| Formula | Symmetry | System | Method | Remark | Volume [Å3/atom] | measured |
|---|---|---|---|---|---|---|
| Sc2HfIn | P4/mmm | - | GGA-PBEsol | - | 22.0 | - |
| BaLa₂Co | R3m, No. 160 | - | MACE-MPA-0 (machine-learned potential) | - | 37.1 | - |
| Ca₂MgBeSb₂H₂ | P3m1, No. 156 | (3,3) superlattice | GGA-PBEsol | - | 19.1 | - |
| SrCdSb₂ | P4/nmm, No. 129 | - | SG4 | - | 28.1 | - |
| Al₆BiSbTe₄ | P4/mmm, No. 123 | (1,1) superlattice | r2SCAN meta-GGA | - | 24.8 | - |
| K2CeI5Br | Cm | - | r2SCAN meta-GGA | - | 44.1 | - |
| BaMg₂Sb₂ | I4/mmm, No. 139 | - | DFT-LDA | - | 28.8 | BaMg2Sb2 (P-3m1): volume = 31.92 Å³/atom (diffraction) |
| TaVIr2 | P4/mmm | 4 + 4 superlattice | PET-OMat-S (machine-learned potential) | - | 15.0 | - |
| Ta₃FeNi | Cmmm, No. 65 | (1,1) superlattice | EAM (force field) | - | 15.0 | - |
| Heusler MnFe₂Si | - | - | WC | - | 10.7 | volume = 10.92 Å³/atom (diffraction) |
| sudovikovite (PtSe₂) | - | - | BEEF-vdW | doubtful: it relaxed to a cell whose proportions differ from the given one's by over 8% | 23.9 | volume = 20.18 Å³/atom (diffraction) |
| NiAs-type IrSn | - | - | WC | - | 19.2 | volume = 19.05 Å³/atom (diffraction) |
| Hf₂Zr₂C | P4mm, No. 99 | (2,2) superlattice | BEEF-vdW | - | 19.4 | - |
| SrCaMgH₆ | P3̄m1, No. 164 | (2,2) superlattice | r2SCAN meta-GGA | - | 11.2 | - |
| Mg₂Sn₂SbPAs₂ | P1, No. 1 | (1,1) superlattice | r2SCAN meta-GGA | - | 28.5 | - |
| IrGe | P63/mmc | - | WC | - | 16.1 | IrGe (Pnma): volume = 15.37 Å³/atom (diffraction) |
| CrMnAsP | P2₁, No. 4 | (2,2) superlattice | GGA-PBEsol | - | 12.7 | - |
| MgNbFeCo | P4/mmm | 2 + 2 superlattice | HSE06 hybrid DFT | - | 13.2 | - |
| Hf₄ZrTiN₂ | Cmmm, No. 65 | (2,2) superlattice | DFT-LDA | - | 16.2 | - |
| Hf2Sn2S2Se5Te | P3m1 | 4 + 4 superlattice | r²SCAN+D3(BJ) | - | 25.6 | - |
| SrLiIn₂Sn | I4mm, No. 107 | - | PET-OMat-S (machine-learned potential) | - | 27.2 | - |
| W₄Ni | I4/m, No. 87 | - | EAM (force field) | - | 15.3 | - |
| PdCuTe₄ | P2/m, No. 10 | - | HSE06 hybrid DFT | - | 24.9 | - |
| BaSrAu₂P₂ | Pmm2, No. 25 | (2,2) superlattice | SevenNet-l3i5 (machine-learned potential) | - | 25.3 | - |
| VMoGe₄ | Cmmm, No. 65 | (1,1) superlattice | r2SCAN meta-GGA | - | 14.8 | - |
| Heusler TaCo₂Al | - | - | GGA-PBEsol | - | 12.8 | - |
| Ba₂Ag₂BiSb | P6̄m2, No. 187 | (1,1) superlattice | PET-MAD-S 1.6 (machine-learned potential) | - | 32.5 | - |
| Sn₃Ge₃S₂Se₂Te₂ | Pmn2₁, No. 31 | (2,2) superlattice | PET-OMat-S (machine-learned potential) | - | 26.8 | - |
| HfGe₂ | Cmcm, No. 63 | - | PET-MAD-S 1.6 (machine-learned potential) | - | 17.8 | volume = 18.03 Å³/atom (diffraction) |
| Sr2CuO3 | Immm | - | MACE-MPA-0 (machine-learned potential) | - | 14.9 | volume = 14.54 Å³/atom (diffraction) |
| NbPt₃ | I4/mmm, No. 139 | - | r2SCAN meta-GGA | - | 15.6 | NbPt3 (P21/m): volume = 15.35 Å³/atom (diffraction) |
| Mo₃Mg | Pm3̄n, No. 223 | - | GGA-PBEsol | - | 15.5 | - |